crystal, symmetry, case, observed, theory, remark, result
LiZnAlF6, P312, -, -, PW91, -, electron band mass 0.57 mₑ
ordered Si2.5Ge0.5C2, I-4m2, [001] axis strained uniaxially by +1%, -, DFT (PBEsol), -, energy relative to the unstrained structure 1.080 meV atom⁻¹; σ_uniaxial (tensile > 0) 2.278 GPa
CuInTe2, C2/m, -, -, DFT (PBE), without LO-TO splitting, highest optical phonon frequency at Γ 150 cm^-1
1T-IrTe2, -, -, -, rVV10, -, wavenumber of the lowest-lying optical phonon at the Brillouin zone centre (negative if imaginary) 111.3 cm^-1
ordered Hf0.5Zr0.5GeO4, Pmmm, +1% equibiaxial strain in (001), -, DFT (PBE), -, first-shell Hf bond distance (max.) 2.098 Å; ε⊥ (normal to the (001) plane) -0.345 %
fcc Cu, -, -, "shear modulus 45 GPa (291 K), Young's modulus 129.8 GPa (isotropic), C11 168 GPa (single crystal, 300 K), C12 121.4 GPa (cubic, single crystal, 298 K)", DFT (r2SCAN), -, N(EF) 0.286 states/eV per atom; mean carrier speed at the Fermi energy 11.43 10⁵ m/s; Voigt–Reuss–Hill shear modulus 57.83 GPa; E_VRH 155.3 GPa; C11 202.6 GPa; C12 145.1 GPa
Mg2ZnO3, P-6m2, -, -, DFT (PBEsol), -, ΔHf -2.27 eV atom⁻¹
AgNiAsCl, R3m, -, -, WC, -, density of states within about 0.2 eV of the Fermi energy 0.625 states/eV per atom; mean carrier speed at the Fermi energy 3.219 10⁵ m/s
ordered Ba0.5Sr0.5WO4, I-4, +0.75% equibiaxial strain in (001), -, DFT (PBEsol), -, calculated E_gap 4.45 eV
CrSi2, Fm-3m, -, CrSi2 (P6422): volume 12.02 Å³/atom (diffraction), DFT (PBE), -, volume 15.2 A^3/atom
BaPbZr2O6, P4/mmm, -, -, MACE-MPA-0 (machine-learned potential), -, volume 15.2 A^3/atom
TiS2, -, sheet, -, DFT (PBEsol), -, E_vac − EF 5.73 eV
ScTiC2, R-3m, [0001] axis strained uniaxially by -1%, -, DFT (PBE), -, density of states within about 0.2 eV of the Fermi energy 0.452 states/eV per atom; mean carrier speed at the Fermi energy 5.520 10⁵ m/s; energy relative to the unstrained structure 0.922 meV atom⁻¹; σ_uniaxial (tensile > 0) -2.522 GPa
ordered Zr0.125Ti0.875Si, Pmmm, [100] axis strained uniaxially by +1%, -, DFT (PBE), -, density of states within about 0.4 eV of the Fermi energy 0.575 states/eV per atom
ordered CuIn0.5Ga0.5O2, P-3m1, [0001] axis strained uniaxially by -1%, -, DFT (PBEsol), -, volume 12.3 A^3/atom
Co3O4, Fd-3m, +1.8% shear strain between [001] and [110], -, MACE-MPA-0 (machine-learned potential), -, energy relative to the unstrained structure 0.576 meV atom⁻¹; shear stress 1.012 GPa
CdPbS2, P4/mmm, -, -, PET-MAD-S 1.6 (machine-learned potential), -, wavenumber of the lowest-lying optical phonon at the Brillouin zone centre (negative if imaginary) 18.73 cm^-1
NdFeNi4, P-6m2, -, -, DFT (PBEsol), -, volume 13.5 A^3/atom
ordered W0.25Mo0.75Te2, Pm, -, -, PBE+D3(BJ), -, shortest Mo nearest-neighbour distance 2.701 Å; first-shell Mo bond distance (max.) 2.877 Å
BaLaSn2O6, R32, -, -, MACE-MPA-0 (machine-learned potential), -, volume 14.8 A^3/atom
Ba5Ta2V2O15, P-3m1, -, -, PBE+U, -, ΔHf -3.12 eV atom⁻¹
ordered Ga0.75In0.25N, P-43m, -, -, GFN1-xTB (tight binding), -, Voigt–Reuss–Hill shear modulus 45.22 GPa; E_VRH 116.8 GPa; C11 134.7 GPa; C12 72.41 GPa; C44 58.09 GPa; VRH Poisson's ratio 0.291
ordered Ge0.75Si0.25, P-4m2, [100] axis strained uniaxially by -1.5%, -, Tersoff (force field), -, volume 21.7 A^3/atom
HfO2, P42/mnm, in the TiO2 lattice, -, DFT (PBEsol), -, directionally averaged hole effective mass (harmonic mean) 2.290 mₑ
cubic CdSe, F-43m, [001] axis strained uniaxially by -1.5%, -, vdW-DF-C09, -, wavenumber of the lowest-lying optical phonon at the Brillouin zone centre (negative if imaginary) 177.6 cm^-1
ZrWMo4N6, P3m1, [1-100] axis strained uniaxially by -1.5%, -, CHGNet 0.3.0 (machine-learned potential), -, energy relative to the unstrained structure 1.405 meV atom⁻¹; σ_uniaxial (tensile > 0) -2.945 GPa
α-GaN, -, "uniaxially strained by +2.4% along [1-100], zero transverse strain", "unstrained GaN (P63mc): highest zone-centre phonon 692 cm⁻¹ (300 K, inelastic x-ray scattering)", Stillinger-Weber (force field), without LO-TO splitting, highest optical phonon frequency at Γ 850 cm^-1
CuSn3O4, -, sheet, -, HSE03, -, magnetic moment per atom 0.12 μ_B/atom
Li5FeNi4O10, R-3m, -, -, PBE+U, -, volume 8.8 A^3/atom
ordered PbS0.5Se0.25Te0.25, Pmm2, -, -, PBE0@PBE, -, calculated E_gap 1.10 eV
Ge2SiN4, I-42d, [100] axis strained uniaxially by +3%, -, DFT (PBE), -, unit-cell edge length c 6.592 Å; density 4.925 g/cm³; nearest-neighbor distance averaged over all atoms 1.787 Å; shortest Ge nearest-neighbour distance 1.867 Å; first-shell Ge bond distance (max.) 1.875 Å; mean transverse normal strain -1.051 %
ordered In0.6Ga0.4P0.6As0.4, R3m, 4 GPa, -, DFT (PBEsol), -, unit-cell edge length a 4.018 Å; unit-cell edge length c 49.49 Å; density 5.233 g/cm³; nearest-neighbor distance averaged over all atoms 2.445 Å; shortest In nearest-neighbour distance 2.482 Å; first-shell In bond distance (max.) 2.528 Å